DFT results

* Sr3SeTe2 (P-3m1): HISS theoretical widest gap near the Fermi level 2.800 eV, theoretical gap between filled and empty levels 2.800 eV
* 1T-tin diselenide, Sn-site Hf (Hf(Sn)), 11.1% Hf: HSE06+D3 theoretical widest gap near the Fermi level 1.279 eV, theoretical gap between filled and empty levels 1.279 eV; vs measured: undoped SnSe2 (P-3m1): optical gap = 1.21 eV (300 K, piezoreflectance)